DFT results

Calculations on trigonal ZrTa5C3Ge3 (P3m1) with r²SCAN yield a volume of 17.3 Å³ per atom. Calculations on cubic Ti6AgIn (Pm-3) (pressurized to 1.5 GPa) with GGA-PBEsol yield a volume of 16.6 Å³ per atom. With r²SCAN+D3(BJ), we obtain for triclinic SbS3 (P-1) a volume of 27.1 Å³ per atom. With MACE-MPA-0+D3(BJ) (machine-learned potential), we obtain for ZnAl2Se4 (R-3m) a volume of 23.2 Å³ per atom. In experiments on ZnAl2Se4 (I-4), the volume is 23.58 Å³/atom (diffraction). With GGA-PBEsol, we obtain for monoclinic Ba6Sr5CaMg4 (C2/m) ((010) in-plane biaxial strain of +1%) a volume of 46.2 Å³ per atom. With HSE, we obtain for monoclinic CsCrP2S7 (C2) a volume of 27.0 Å³ per atom. Experiment gives it a volume of 24.93 Å³/atom (290 K, diffraction). Calculations on trigonal Fe2Co3Ga (P-3m1) ((0001) in-plane biaxial strain of +3%) with GGA-PBEsol yield a volume of 11.6 Å³ per atom. With r²SCAN, we obtain for orthorhombic In4Al3Sb4As3 (Imm2) a volume of 29.8 Å³ per atom.